DFT results

When matlockite-type SrClF (P4/nmm) is calculated with r2SCAN+rVV10, the formation enthalpy is -3.68 eV per atom.
When CuGeO$_3$ (P2$_1$/c) is calculated with r2SCAN+U+rVV10, the formation enthalpy is -1.42 eV per atom.
When CeNi2Cu2Al (Cmmm) is calculated with r2SCAN meta-GGA, the formation enthalpy is -0.35 eV per atom.
We ran r2SCAN meta-GGA on Ga$_4$Al$_4$Zr$_{32}$CN$_{24}$ (P$\bar{6}$m2) (spin-restricted) and found that its formation enthalpy is -1.55 eV per atom.
When Fe$_2$Zn (Fmmm) is calculated with r2SCAN meta-GGA, the formation enthalpy is 0.00 eV per atom.
When Hf$_2$Ni$_7$ (C2/m) is calculated with r2SCAN meta-GGA, the formation enthalpy is -0.43 eV per atom. As measured, Hf2Ni7 (C2/m) has a formation enthalpy of -396.9 kJ/mol (298 K, direct synthesis calorimetry).
When AgCuCdSiTeSe3 (P1) is calculated with r2SCAN+rVV10, the formation enthalpy is -0.36 eV per atom.
We ran r2SCAN meta-GGA on PbLa3Te2 (Immm) and found that its formation enthalpy is -1.57 eV per atom.